## potassium niobium selenide (KNbSe2) [P63/mmc, no. 194]
HSEsol results
magnetization M: 0.00 μB per atom

## cesium manganese chromium sulfide (Cs2MnCrS4) [Imm2, no. 44]
r²SCAN results
magnetization M: 0.38 μB per atom

## Nd2O2Te [I4/mmm, no. 139]
r²SCAN results
remark: 4f moments left out
magnetization M: 0.00 μB per atom

## Ni5AlSi2 [Pbam]
GGA-PBE results
magnetization M: 0.00 μB per atom

## magnesium vanadium hydride (Mg2V4H13) [P2/m, no. 10]
GGA-PBE results
magnetization M: 0.00 μB per atom

## Sr2ScIrO6 [P21/c]
r²SCAN results
magnetization M: 0.20 μB per atom

## CuMn3Cl8 [C2/m]
r2SCAN+U+rVV10 results
magnetization M: 1.17 μB per atom

## Cs2ThI3Cl3 [P3m1, no. 156]
r²SCAN results
magnetization M: 0.00 μB per atom

## cesium scandium molybdenum oxide (CsScMo2O8) [P-3m1, no. 164]
r²SCAN results
magnetization M: 0.00 μB per atom

## CuGeO3 [Pnma]
r²SCAN results
magnetization M: 0.00 μB per atom

## Mg3SbO6 [R3]
GGA-PBE results
magnetization M: 0.10 μB per atom

## perovskite YRuO3
r²SCAN results
magnetization M: 0.00 μB per atom

## silver bismuth chloride (AgBiCl6) [R-3, no. 148]
r2SCAN+rVV10 results
magnetization M: 0.00 μB per atom

## tungstenite (WS2) [P63/mmc, no. 194]
r2SCAN+rVV10 results
magnetization M: 0.00 μB per atom

## Fe2Co4NiCu [I4/mmm]
r²SCAN results
magnetization M: 1.72 μB per atom

## Cr4ZnSiB4 [Cmmm, no. 65]
r²SCAN results
magnetization M: 0.21 μB per atom

## KTcO(AsO4) [C2/c, no. 15]
r²SCAN results
magnetization M: 0.28 μB per atom

## khatyrkite (CuAl2)
GGA-PBE results
magnetization M: 0.00 μB per atom

## Co-Ni compound CoNi3 [Pnma, no. 62]
r²SCAN results
magnetization M: 1.00 μB per atom
measured: Co0.25Ni0.75 (alloy, fcc, Fm-3m): saturation moment per atom = 0.876 μB (298 K)

## Gd-Ir-Zn compound GdIr4Zn [Cmmm, no. 65]
r²SCAN results
magnetization M: 1.08 μB per atom

## Hf2NiGa8 [P4/mmm]
r²SCAN results
magnetization M: 0.00 μB per atom

## potassium silver fluoride (K2AgF5) [C2, no. 5]
r²SCAN results
magnetization M: 0.00 μB per atom

## BaCu2Se2 [I4/mmm]
r2SCAN+rVV10 results
magnetization M: 0.00 μB per atom

## promethium rhenium silicide (PmRe4Si2) [Cmmm, no. 65]
r²SCAN results
remark: 4f moments left out
magnetization M: 0.00 μB per atom

## iron titanium telluride (FeTiTe2) [P-3m1, no. 164]
r²SCAN results
magnetization M: 0.00 μB per atom

## aluminum chromium selenide (AlCrSe3) [Pnma, no. 62]
GGA-PBE results
magnetization M: 0.00 μB per atom

## NbBr2Cl2 [Immm, no. 71]
r2SCAN+rVV10 results
magnetization M: 0.00 μB per atom

## DyB2C2 [P4/mbm, no. 127]
r²SCAN results
remark: 4f moments left out
magnetization M: 0.00 μB per atom

## magnesium nickel iron oxide (MgNiFe4O8) [C2/m, no. 12]
r2SCAN+U results
magnetization M: 0.14 μB per atom
measured: MgNiFe4O8 (alloy, Fd-3m): saturation moment per atom = 0.2132 μB (nanostructure, 5 K, SQUID saturation magnetization)

## palladium selenide (PdSe5) [P-1, no. 2]
r2SCAN+rVV10 results
magnetization M: 0.00 μB per atom

## chromium silicide (CrSi2) [Fddd, no. 70]
r²SCAN results
magnetization M: 0.00 μB per atom

## Pb2Bi4Sb2Te11 [R3m]
r²SCAN results
magnetization M: 0.00 μB per atom